## copper(I) ferrite (space group I-4m2, #119)
r²SCAN results
magnetization M: 0.00 Bohr magnetons per atom
observed: CuFeO2 (delafossite, rhombohedral, R-3m): saturation moment per atom = 1.25 μB (powder, in a saturating field, 8 K, pulsed-field magnetization)

## Mg2ZnP2 (space group P3m1)
HSEsol results
calculated lowest direct bandgap: 2.14 eV
ρ: 3.25 g/cm³
decomposition energy (negative if stable): 8 meV atom⁻¹

## CsYbI3 (space group Pnma, #62)
r²SCAN+rVV10 results
E_form: -1.77 eV per atom

## CsYZnF6 (space group Imma, #74)
GGA-PBE results
ρ: 3.80 g/cm³
decomposition energy (negative if stable): 12 meV atom⁻¹
cohesive energy: 4.66 eV per atom